First-principles data

SrCaTi2O6 (space group Cmcm) / DFT-PBE / atomic volume: 11.9 Å3/atom
monoclinic BaBiO3 (space group C2/m), +1% biaxial strain in the (001) plane / SevenNet-0 (machine-learned potential) / atomic volume: 17.4 Å3/atom; vs experimental value: unstrained BaBiO3 (C2/m): volume = 16.42 Å³/atom (diffraction)